Simulation summary

compound & space group & theory & remark & result & experiment \\
\hline
InAl2P3 & P3m1, no. 156 & GFN1-xTB (tight binding) & - & GH 30.69 GPa; polycrystalline Young's modulus (Hill) 80.23 GPa; C11 114.0 GPa; C12 48.87 GPa; C13 42.77 GPa; C33 128.0 GPa & - \\
PdNiGaAs & Pmn21 & MACE-MPA-0 (machine-learned potential) & - & GH 35.66 GPa; polycrystalline Young's modulus (Hill) 95.88 GPa; polycrystalline Poisson's ratio ν (Hill average) 0.344; polycrystalline P-wave velocity 4.228 km/s; transverse wave speed cT in a polycrystalline solid 2.059 km/s; Debye temperature (elastic) 277.5 K & - \\
Ba3SrCo4O12 & Pm, no. 6 & MACE-MPA-0 (machine-learned potential) & - & GH 25.15 GPa; polycrystalline Young's modulus (Hill) 67.58 GPa; polycrystalline Poisson's ratio ν (Hill average) 0.343 & - \\
MgCdZnO3 & Imm2 & MACE-MPA-0 (machine-learned potential) & - & GH 31.25 GPa; polycrystalline Young's modulus (Hill) 85.28 GPa; polycrystalline Poisson's ratio ν (Hill average) 0.364; polycrystalline P-wave velocity 5.388 km/s; transverse wave speed cT in a polycrystalline solid 2.488 km/s; Debye temperature (elastic) 348.6 K & - \\
CrReO4 & P-43m, no. 215 & PBEsol & - & GH 14.35 GPa; polycrystalline Young's modulus (Hill) 40.74 GPa; C11 95.78 GPa; C12 78.90 GPa; C44 20.48 GPa; polycrystalline Poisson's ratio ν (Hill average) 0.420 & - \\
Ag2Mg4Ga2Se3S5 & P1, no. 1 & PET-MAD-S 1.6 (machine-learned potential) & - & GH 18.45 GPa; polycrystalline Young's modulus (Hill) 49.83 GPa; max. Γ phonon freq. (computed cell) 361.5 cm^-1; E_mix (ref. AgMg2GaS4 and AgMg2GaSe4, both Pmn21) 0.916 meV per atom; polycrystalline Poisson's ratio ν (Hill average) 0.350; polycrystalline P-wave velocity 4.617 km/s & - \\
SiGe & Pmma, no. 51 & PBE & - & GH 54.99 GPa; polycrystalline Young's modulus (Hill) 132.2 GPa & - \\
Si3Ge2Sn & Cm & PET-OMat-S (machine-learned potential) & - & GH 42.20 GPa; polycrystalline Young's modulus (Hill) 103.6 GPa; polycrystalline Poisson's ratio ν (Hill average) 0.227; estimated Vickers hardness (empirical correlation) 6.373 GPa; polycrystalline P-wave velocity 5.434 km/s; transverse wave speed cT in a polycrystalline solid 3.229 km/s & - \\
Sc2NbVAl4Sb4 & C222 & PET-OMat-S (machine-learned potential) & - & GH 47.23 GPa; polycrystalline Young's modulus (Hill) 119.1 GPa; max. Γ phonon freq. (computed cell) 337.5 cm^-1; E_mix (ref. ScVAl2Sb2 and ScNbAl2Sb2, both F222) -1.038 meV per atom & - \\
Al2InGaP4 & Pm, no. 6 & PBEsol & - & GH 41.84 GPa; polycrystalline Young's modulus (Hill) 107.0 GPa; E_mix (ref. In3GaP4 and Al3GaP4, both Pm) 7.739 meV per atom; polycrystalline Poisson's ratio ν (Hill average) 0.278; estimated Vickers hardness (empirical correlation) 6.318 GPa; polycrystalline P-wave velocity 6.239 km/s & - \\
disilicon dinitride oxide (Si2N2O) & Cmc21, no. 36 & PBEsol & - & GH 92.72 GPa; polycrystalline Young's modulus (Hill) 223.0 GPa & shear modulus 90.6 GPa (polycrystal, 100% dense, ultrasonic pulse-echo overlap and resonance), Young's modulus 220 GPa (ceramic, hot-pressed) \\
zinc-blende indium antimonide & - & PBE & doubtful & GH 13.94 GPa; polycrystalline Young's modulus (Hill) 37.17 GPa; C11 50.84 GPa; C12 30.19 GPa; C44 17.05 GPa; polycrystalline Poisson's ratio ν (Hill average) 0.333 & shear modulus 22.1 GPa (isotropic average of measured elastic constants), Young's modulus 61.9 GPa (zincblende, isotropic polycrystal average), C11 67 GPa (single crystal, 298 K), C12 37.88 GPa (zinc blende), C44 30.2 GPa (ZnS type, single crystal, adiabatic), Poisson's ratio 0.27 (sphalerite) \\